First-principles data

PBEsol gives Cu2TiAs2 (P-3m1, No. 164) a density of states N(E) averaged over approximately E_F ± 0.2 eV of 0.257 states/eV per atom, a shear modulus (VRH average) of 47.37 GPa, a VRH Young's modulus of 126.1 GPa, a C11 of 192.5 GPa, a C12 of 87.24 GPa and a C13 of 94.20 GPa. PBEsol predicts that CsRb5Au2Br4 (C2/m, No. 12) (remark: doubtful) has a harmonic average of the effective mass of holes over crystal directions of 1.360 m_e. HSE06+D3(BJ) gives lanthanum sulfide bromide (P4/nmm, No. 129) a calculated minimum vertical band gap of 3.963 eV. HSE06 gives HfZr3W4N4 (I4mm, No. 107) a frequency of the lowest Γ-point optical mode (negative values denote imaginary frequencies) of 121.4 cm⁻¹. PET-MAD-S 1.6 (machine-learned potential) predicts that wurtzite cadmium selenide (P63mc, No. 186) (-1.5% [11-20] uniaxial strain) has an energy relative to the unstrained structure of 0.983 meV atom⁻¹ and a uniaxial stress σ (positive in tension) of -0.684 GPa. LDA predicts that LaSrMg4 (F-43m, No. 216) has a cell volume per atom of 27.5 A^3/atom. PET-MAD-S 1.6 (machine-learned potential) gives LuTaS4 (C2/c, No. 15) (+1.5% [001] uniaxial strain) a cell volume per atom of 21.1 A^3/atom. PET-OMat-S (machine-learned potential) gives MnIrPtAu (Pmmm, No. 47) (remark: not the ground state) a formation energy per atom of -0.06 eV/atom. HSE06 gives lautite (CuAsS) (Pnma) (remark: doubtful: it includes the strain energy of another functional's geometry) a formation energy per atom of -0.25 eV/atom. When it is measured, the formation enthalpy is -64.11 kJ/mol, or -0.2215 eV/atom (298 K, EMF with Cu+ solid electrolyte). TPSS gives CsCuCdTe2 (Cmme, No. 67) a harmonic average of the effective mass of holes over crystal directions of 0.765 m_e. rMS-RPBEl gives TiHfGaAl (Pmmm, No. 47) (at the lattice parameters of TiNbGaAl) a calculated E_gap of 0.00 eV. PBEsol predicts that RbTlO2 (R-3m, No. 166) has a mass density of 8.023 g/cm^3, an average nearest-neighbor distance ⟨d_NN⟩ of 2.456 Å, a cell length a of 3.484 Å, a c lattice constant of 19.01 Å and an average of the 6 shortest interatomic distances from the Tl site of 2.332 Å. Measurements on RbTlO2 (R-3m) find a = 3.458, c = 19.14 Å (CsCl2I type). HSE03 gives Hf6Mo3Tl2In (Cmmm) a density of states N(E) averaged over approximately E_F ± 0.4 eV of 0.433 states/eV per atom and a mixing enthalpy with respect to P4/mmm Hf2MoIn and P4/mmm Hf2MoTl of 0.719 meV atom⁻¹. PBEsol predicts that Mn2C (I4/mcm, No. 140) has a cell volume per atom of 8.3 A^3/atom. PBEsol gives BaTeSe2 (P4mm, No. 99) (+2% (001) biaxial strain, out-of-plane dimension fixed) an energy relative to the unstrained structure of 10.81 meV atom⁻¹ and a mean in-plane normal stress in the tension-positive convention of 2.720 GPa. rMS-RPBEl predicts that YFe2Ge2 (I4/mmm, No. 139) (remark: doubtful: it relaxed to a cell whose proportions differ from the given one's by over 8%) has a magnetic moment per atom of 1.00 μB per atom. HSE06 gives ScPt5Al2 (I4/mmm, No. 139) a C33 of 293.2 GPa, a C44 of 111.5 GPa, a Poisson's ratio from the Hill-averaged bulk and shear moduli of 0.304, a polycrystalline P-wave velocity of 4.738 km s⁻¹, a transverse sound velocity v_t of the polycrystalline aggregate of 2.514 km s⁻¹ and a Debye temperature derived from elastic moduli of 339.2 K. HSE06+D3(BJ) predicts that InGaS3 (Cmc21, No. 36) (-3% strain along [100], no Poisson relaxation) has a frequency of the lowest Γ-point optical mode (negative values denote imaginary frequencies) of 45.22 cm⁻¹. HISS+SOC gives ordered PtSi0.75Ge0.25 (Pm, No. 6) a cell volume per atom of 15.0 A^3/atom. HISS predicts that tantalum monoxide (R-3m, No. 166) (under 16 GPa) has a frequency of the lowest Γ-point optical mode (negative values denote imaginary frequencies) of 284.0 cm⁻¹. HSE06 gives RbCsZn2P2 (P-3m1, No. 164) a conduction-band effective mass of 0.39 m_e. LDA predicts that Cd2HgMgTe4 (Pmm2, No. 25) has a formation energy per atom of -0.43 eV/atom. PBEsol gives tetragonal SrHfO3 (I4/mcm) (+3% biaxial strain in the (001) plane) a frequency of the lowest Γ-point optical mode (negative values denote imaginary frequencies) of -111.0 cm⁻¹, an average ε_∞ of 4.465, an orientationally averaged refractive index in the long-wavelength limit of 2.113 and an optical anisotropy Δn (n_e − n_o) of 0.033. PET-OMat-S+D3(BJ) (machine-learned potential) gives Cd3Zn2SeTe4 (I-4m2, No. 119) a cell volume per atom of 30.7 A^3/atom.